Crystal	Symmetry	measured	Theory	Result
MnSe	No. 9	MnSe (P63mc): volume 24.70 Å³/atom (diffraction)	r²SCAN	volume per atom 25.5 Å³/atom
CsLuS2	No. 194	-	HSE	total magnetic moment per atom 0.00 μ_B/atom
NbMnRh2	No. 225	-	r²SCAN	volume per atom 15.1 Å³/atom
YFe3	No. 221	-	r²SCAN	density 6.76 g/cm3; E_compound − E_competing phases 435 meV per atom; E_coh per atom 4.11 eV per atom; DOS at E_F 0.56 per eV per atom
Ca2Fe2O5	No. 121	Ca2Fe2O5 (orthorhombic, Pnma): density 4026 kg/m³ (X-ray density)	r²SCAN+U+rVV10	density 3.93 g/cm3; E_compound − E_competing phases 112 meV per atom
FeVO(PO4)	No. 15	-	r²SCAN+U	maximum local magnetic moment 3.56 Bohr magnetons; volume magnetization μ_0M 0.26 T
Ti3PbBi2	No. 187	-	r²SCAN	density 9.06 g/cm3; E_coh per atom 3.78 eV per atom; DOS at E_F 0.761 per eV per atom
KNaNi2O4	No. 25	-	r²SCAN+U	total magnetic moment per atom 0.00 μ_B/atom
CaPdF6	No. 148	-	r²SCAN	formation energy -2.53 eV per atom
NaYO2	No. 141	-	HSE	theoretical band gap 5.96 eV
ThBi2	No. 129	-	r²SCAN	formation energy -0.68 eV per atom
LaThPSe3	P21/m	-	r²SCAN+rVV10	compression modulus 82 GPa
Ta3W2Ni2Os	No. 99	-	GGA-PBE	theoretical band gap 0.00 eV
AgBiOI2	No. 129	-	r²SCAN+rVV10	density 7.28 g/cm3; E_compound − E_competing phases 22 meV per atom; E_coh per atom 3.04 eV per atom
K3La3Te2S4	No. 166	-	r²SCAN+rVV10	formation energy -2.02 eV per atom
Zr2Ir2PbBi	No. 115	-	r²SCAN	formation energy -0.66 eV per atom
orthorhombic perovskite TbFeO3	-	volume 11.39 Å³/atom (diffraction)	r²SCAN+U	volume per atom 11.3 Å³/atom
BiNiO(AsO4)	No. 2	-	GGA-PBE	theoretical smallest direct gap 1.46 eV
Tl3AsSe3	No. 160	band gap 1.3 eV	HSEsol	theoretical band gap 0.90 eV
Eu4PdPt3	Pm	-	r²SCAN	density 11.07 g/cm3; E_compound − E_competing phases 11 meV per atom; E_coh per atom 4.69 eV per atom; DOS at E_F 1.23 per eV per atom
BaHgO2	P63/mmc	-	r²SCAN+rVV10	total magnetic moment per atom 0.00 μ_B/atom
MnPdF6	No. 149	-	r²SCAN+U	theoretical smallest direct gap 2.34 eV
antipolar orthorhombic ZrO2	-	-	r²SCAN+rVV10	total magnetic moment per atom 0.00 μ_B/atom
BaNiO2	No. 122	-	r²SCAN+U	density 6.16 g/cm3; E_compound − E_competing phases 167 meV per atom
CrB-type VB	Cmcm	-	GGA-PBE	compression modulus 273 GPa
LiN	No. 71	-	r²SCAN	volume per atom 8.6 Å³/atom
BaGeO2Te	No. 46	-	r²SCAN+rVV10	formation energy -1.93 eV per atom
Fe2CrTcO6	No. 1	-	r²SCAN+U	maximum local magnetic moment 3.84 Bohr magnetons; volume magnetization μ_0M 0.56 T; energy of the lowest non-ferromagnetic order relative to the ferromagnetic state -114.7 meV per magnetic atom
VW2P	No. 121	-	r²SCAN	total magnetic moment per atom 0.00 μ_B/atom
Sr3Cd2As4	No. 12	-	r²SCAN	density 5.41 g/cm3; E_compound − E_competing phases 15 meV per atom; E_coh per atom 3.11 eV per atom; DOS at E_F 0.09 per eV per atom
Sr2MgMn2Bi2O2	I4/mmm	-	r²SCAN	density 6.77 g/cm3; E_compound − E_competing phases 49 meV per atom; E_coh per atom 3.98 eV per atom
MoP2	No. 12	-	r²SCAN	occupied Mo d-band center -3.52 eV